First-principles data

SCAN predicts that Ga<sub>2</sub>Al<sub>2</sub>N<sub>3</sub>P (Cmm2, orthorhombic) (+0.5% biaxial strain parallel to (001)) has a calculated band gap E<sub>g</sub> of 0.5 eV. MACE-MPA-0 (machine-learned potential) gives KFeO6Cl (P312) an elastic stiffness coefficient c<sub>44</sub> of 8.74 GPa, a Poisson's ratio ν<sub>H</sub> in the Hill approximation of 0.314, a speed of sound (longitudinal, polycrystalline) of 4.500 km s⁻¹, a transverse acoustic velocity v<sub>T</sub> in polycrystalline form of 2.343 km s⁻¹ and an elastic Debye temperature θ<sub>D</sub> of 315.6 K. PET-MAD-S 1.6 (machine-learned potential) gives rock-salt GaTe (Fm-3m) (remark: without LO-TO splitting) a highest-frequency Γ mode without LO–TO splitting of 66 cm-1. When GaTe (monoclinic, C2/m) is measured, the highest zone-centre phonon is 283.8 cm⁻¹ (angle-resolved polarized Raman). vdW-DF-C09 gives Zr3TaN4 (Pmm2) a DOS within ~0.2 eV of E<sub>F</sub> of 0.352 states/eV per atom. WC predicts that SrBeSbH (P3m1, trigonal) has a calculated lowest direct bandgap of 2.118 eV. r2SCAN+D3(BJ) predicts that ScV<sub>3</sub>O<sub>4</sub>Cl<sub>4</sub> (Fmm2, orthorhombic) has a magnetic moment of 0.5 Bohr magnetons per atom. PBEsol on HSE06 bands+SOC predicts that NaGaS<sub>2</sub> (sodium gallium sulfide) (P-3m1, trigonal) has an isotropically averaged electron mobility μ<sub>e</sub> at 300 K of 34.69 cm²/Vs, an ab-plane electron mobility μ<sub>e</sub> at T = 300 K of 47.99 cm²/Vs, a c-axis electron mobility at 300 K of 8.081 cm²/Vs, a p-type carrier mobility at 300 K (orientational average) of 17.87 cm²/Vs, a hole drift mobility μ<sub>p</sub> (⊥ c, T = 300 K) of 25.93 cm²/Vs and a hole mobility along the c axis at 300 K of 1.744 cm²/Vs. DFT-r2SCAN gives MgYPt2 (P4/mmm) a density ρ of 11.28 g cm⁻³, an average nearest-neighbor distance ⟨d<sub>NN</sub>⟩ of 2.852 Å, a lattice constant a of 3.481 Å, a unit-cell edge length c of 6.114 Å and an average of the 14 shortest interatomic distances from the Mg site of 3.050 Å. r2SCAN+rVV10 gives ZnRhF6 (R-3) (+2.4% biaxial strain in the (0001) plane, other dimensions held) a calculated band gap E<sub>g</sub> of 0.4 eV. DFT-PBEsol predicts that MgTi<sub>4</sub>InN<sub>2</sub> (magnesium titanium indium nitride) (P-6m2, hexagonal) has a bulk resistivity at room temperature of 57 μΩ·cm. DFT-PBEsol predicts that PtS (P42/m) (-0.75% biaxial strain in the (001) plane) has an energy relative to the unstrained structure of 1.496 meV atom⁻¹ and a mean in-plane stress (negative in compression) of -1.914 GPa. r2SCAN+SOC predicts that the Ca-Bi compound CaBi (P6<sub>3</sub>/mmc, hexagonal) has an average volume per atom of 35 A^3/atom. DFT-r2SCAN gives tetragonal Cu2ZnTiS4 (I-42m) a frequency of the lowest Γ-point optical mode (negative values denote imaginary frequencies) of 75.39 cm-1. HSE12s+SOC gives the V-Mo compound V<sub>3</sub>Mo<sub>5</sub> (P4/mmm, tetragonal) (at 4 gigapascals) a calculated band gap E<sub>g</sub> of 0.0 eV. DFT-PBEsol predicts that the Co-W-Al compound Co<sub>2</sub>WAl (P4/mmm, tetragonal) has an elastic Debye temperature θ<sub>D</sub> of 518.9 K. DFT-r2SCAN predicts that the Nb-Ir-Al compound Nb<sub>2</sub>IrAl<sub>3</sub> (P6<sub>3</sub>/mmc, hexagonal) has an average volume per atom of 15 A^3/atom. DFT-PBEsol gives the Ag-La-Zn-In compound AgLaZnIn<sub>2</sub> (I4mm, tetragonal) a formation enthalpy of -0.4 eV atom⁻¹. MS1 gives W2RuAl3 (P63/mmc) a DOS within ~0.4 eV of E<sub>F</sub> of 0.467 states/eV per atom. QSGW gives Al2CS (P-4m2) a calculated band gap E<sub>g</sub> of 1.8 eV. DFT-HSE06 predicts that PbGe2SSeTe (I4mm) (on the lattice of Sn2PbSSeTe) has a calculated lowest direct bandgap of 1.286 eV. HISS gives CaNiSi<sub>2</sub> (calcium nickel silicide) (R-3m, rhombohedral) an average volume per atom of 17 A^3/atom. DFT-HSE06 predicts that the Ti-Ni-Cu compound TiNiCu (I4mm, tetragonal) has a formation enthalpy of -0.3 eV atom⁻¹. GLLB-SC gives ordered In<sub>0.25</sub>Ga<sub>0.75</sub>N (Amm2, orthorhombic) (+2% biaxial strain parallel to (001)) a calculated band gap E<sub>g</sub> of 1.6 eV. As measured, In0.25Ga0.75N (alloy, wurtzite, P63mc) has a band gap of 2.71 eV (film, spectroscopic ellipsometry). DFT-PBEsol gives Na<sub>2</sub>La<sub>2</sub>SSe<sub>3</sub> (P3m1, trigonal) a bulk modulus B of 37 GPa.